Computed values

1. CrSe2 (space group Pa-3, no. 205), on the lattice of CrS2: HISS computed VBM–CBM gap 0.0 eV; vs observed: CrSe2 (1H (trigonal prismatic) monolayer, P63/mmc): band gap 0.75 eV (monolayer, film, nanostructure, scanning tunneling spectroscopy)
2. Al4PAs2Sb (space group P-42m, no. 111), -1.2% uniaxial strain along [110]: DFT-r2SCAN ⟨ε⊥⟩ 0.291 %
3. ZnRhSc2 (space group Fm-3m, no. 225): DFT-PBEsol lowest optical phonon frequency at Γ (imaginary shown as negative) 90.38 1/cm
4. ReMoS3Te (space group P3m1), at 3 GPa: r²SCAN+D3(BJ) (remark: without LO-TO splitting) highest-frequency Γ mode without LO–TO splitting 467 1/cm
5. LuBa2O3Br (space group P4/nmm, no. 129): DFT-r2SCAN (remark: without LO-TO splitting) highest-frequency Γ mode without LO–TO splitting 586 1/cm
6. CdAg2GeSeTe3 (space group Cm, no. 8): DFT-r2SCAN atomic volume 31 Å^3/atom
7. AlGa4Sb5 (space group R3m, no. 160): DFT-r2SCAN lowest optical phonon frequency at Γ (imaginary shown as negative) 34.72 1/cm, orientation-averaged phonon thermal conductivity at 300 K 31.76 W m-1 K-1, phonon thermal conductivity κph in the plane normal to c at 300 K 34.18 W m-1 K-1, phonon thermal conductivity along the c-axis at 300 K 26.93 W m-1 K-1, κl,avg (300 K, no isotope scattering) 32.44 W m-1 K-1
8. MgHgSn2P4 (space group I-4), -1.6% uniaxial strain along [001]: DFT-PBEsol E_strain 0.934 meV atom⁻¹, applied uniaxial stress (σ > 0 for tension) -0.735 GPa